Simulation summary

compound & symmetry & case & measured & method & remark & result \\
\hline
L12 CdPt$_3$ & - & (1 1 1)-oriented surface, 9.2 Å film & - & GGA-PBEsol & - & E$_{surf}$ 1.5 J/m^2 \\
indium gallium aluminum phosphide (In$_4$GaAlP$_6$) & Pm, #6 & point defect C$_{\mathrm{P}}$ (next to 2 Ga and 2 In), 1 in 12 & - & GGA-PBE & - & substitution energy E$_{sub}$ 3.3 eV \\
titanium niobium vanadium oxide (Ti$_2$NbVO$_8$) & Cmm2, #35 & - & - & SevenNet-l3i5 (machine-learned potential) & - & Hill shear modulus 76.17 GPa; E$_{VRH}$ 202.3 GPa; maximum zone-centre phonon frequency ω$_{max}$ of the modelled cell 759.3 cm⁻¹; formation energy referenced to the P$\bar{4}$21m phases of TiVO$_4$ and TiNbO$_4$ -82.47 meV/atom \\
quartz-type GeO$_2$ & - & (0001)-oriented surface, 11.6 Å film & - & PBE+D3(BJ) & - & ionisation energy 8.2 eV \\
H$_2$CdO$_2$ & P$\bar{3}$m1, #164 & nanosheet, 1 layer & - & r²SCAN+D3(BJ) & doubtful & m$_h$* (harmonic average over directions) 1.296 m_0 \\
orthorhombic PtSi & Pnma & (100) surface, 11.3 Å film & - & PET-OMAD-S (machine-learned potential) & - & E$_{surf}$ 1.6 J/m^2 \\
TiMoS4 & Pm & sheet, 2 layers & - & PBE+D3(BJ) & - & mean nearest-neighbour (NN) spacing 2.401 Å; distance between the outermost atomic planes 8.948 Å; average interlayer spacing 5.853 Å \\
magnesium tin oxide (MgSn$_2$O$_4$) & Imma, #74 & neutral point defect v$_{\mathrm{Mg}}$, 28-atom cell & - & GGA-PBEsol & - & computed largest energy gap near the Fermi level 0.720 eV; computed gap between the highest occupied and lowest unoccupied levels 0.000 eV \\
ordered Sn$_{0.5}$Ge$_{0.5}$O$_2$ & Pmn2$_1$, #31 & (1 0 0)-oriented surface, 9.2 Å film & - & GGA-PBEsol & - & mean nearest-neighbour (NN) spacing 1.893 Å; vertical distance between the film's topmost and bottommost nuclei 8.276 Å; smallest interatomic separation 1.771 Å \\
yttrium niobium oxide (YNbO$_4$) & P2/c, #13 & - & - & MACE-MPA-0 (machine-learned potential) & - & wavenumber of the lowest-lying optical phonon at the Brillouin zone centre (negative if imaginary) 128.5 cm⁻¹ \\
fcc Cu & - & (0 0 1)-oriented surface, 8.9 Å film & - & GGA-PBEsol & - & mean nearest-neighbour (NN) spacing 2.491 Å; vertical distance between the film's topmost and bottommost nuclei 7.074 Å; smallest interatomic separation 2.485 Å \\
Fe-Pd compound FePd & P$\bar{6}$m2, #187 & - & - & MACE-MPA-0 (machine-learned potential) & - & Hill shear modulus 60.35 GPa; E$_{VRH}$ 161.5 GPa; C$_{11}$ 254.2 GPa; C$_{12}$ 140.2 GPa; C$_{13}$ 99.06 GPa; C$_{33}$ 310.7 GPa \\
ordered Ge$_{0.5}$Si$_{0.5}$O$_2$ & P2$_1$, #4 & (0 0 1)-oriented surface, 21.1 Å film & - & GGA-PBEsol & - & E$_{surf}$ 1.6 J/m^2 \\
As & Cmce, #64 & - & a = 3.63, b = 10.96, c = 4.45 Å (diffraction, on the paper's own axes), density 5.577 g/cm³ (arsenolamprite, X-ray density) & r²SCAN+D3(BJ) & - & a 3.650 Å; lattice constant b 11.08 Å; c lattice constant 4.614 Å; ρ$_{calc}$ 5.333 g cm⁻³; mean nearest-neighbour (NN) spacing 2.472 Å; average interlayer spacing 5.542 Å \\
beta-Ga$_2$O$_3$ & C2/m, #12 & (1 0 0)-oriented surface, 12.1 Å film & - & PBE+D4 & doubtful: it includes the strain energy of another functional's geometry & E$_{surf}$ 0.9 J/m^2 \\
TiPI & P3m1, #156 & - & - & GGA-PBE & - & computed E$_g$^dir 0.765 eV \\
Sb4Se3Te3 & P-1 & Bi substituting for Se (3-fold site), 1 in 9 & - & r²SCAN+rVV10 & - & computed gap between the highest occupied and lowest unoccupied levels 0.000 eV \\
YScN2 & C2/m & (010) surface, 6.6 Å film & - & GGA-PBEsol & - & mean nearest-neighbour (NN) spacing 2.116 Å; vertical distance between the film's topmost and bottommost nuclei 4.996 Å; smallest interatomic separation 2.042 Å \\
Mg$_3$STe$_2$ & C2/m, #12 & - & - & LAK & doubtful & m$_e$* 0.27 m_0 \\
Sc-Al compound Sc$_2$Al & P6$_3$/mmc, #194 & (11$\bar{2}$0)-oriented surface, 4.9 Å film & - & GGA-PBE & - & mean nearest-neighbour (NN) spacing 2.917 Å; vertical distance between the film's topmost and bottommost nuclei 3.065 Å; smallest interatomic separation 2.895 Å \\
hafnium titanium niobium nitride (HfTiNbN$_3$) & Imm2, #44 & (0 1 0)-oriented surface, 8.7 Å film & - & GGA-PBE & - & E$_{vac}$ − E$_F$ 2.7 eV \\
α-quartz SiO$_2$ & P3$_2$21, #154 & - & a = 4.913, c = 5.405 Å (quartz, 298 K) & GGA-PBEsol & - & a 4.958 Å; c lattice constant 5.453 Å \\
ZnGa2S4 & I-42m & (101) surface, 18.6 Å film & - & GGA-PBE & - & ionisation energy 6.3 eV \\
TiGe$_2$O$_6$ & C2, #5 & - & - & SCAN & doubtful: it includes the strain energy of another functional's geometry & formation energy referenced to the P3221 phases of GeO$_2$ and TiO$_2$ -1.029 meV/atom \\